Compound & Space group & Method & Result & measured \\
\hline
ZnCr$_{2}$Se$_{4}$ (zinc chromium selenide) & Fd$\bar{3}$m & optB86b-vdW & lattice constant a 10.517 Å & a = 10.498 Å (cubic spinel, 300 K, X-ray diffraction) \\
Fe2P-type Ni$_{2}$P & - & DFT (PBE) & lattice constant a 5.874 Å; lattice constant c 3.374 Å & a = 5.86, c = 3.37 Å (C22 type) \\
beta-Bi$_{2}$Mo$_{2}$O$_{9}$ & - & rVV10 & energy of formation -1.91 eV per atom & - \\
α-SnSe & Pnma & BEEF-vdW, Reuss's bound, as under hydrostatic pressure & bulk modulus 18 GPa & bulk modulus = 31.1 GPa (alpha-SnSe, GeS type, orthorhombic Pnma, synchrotron powder XRD in DAC) \\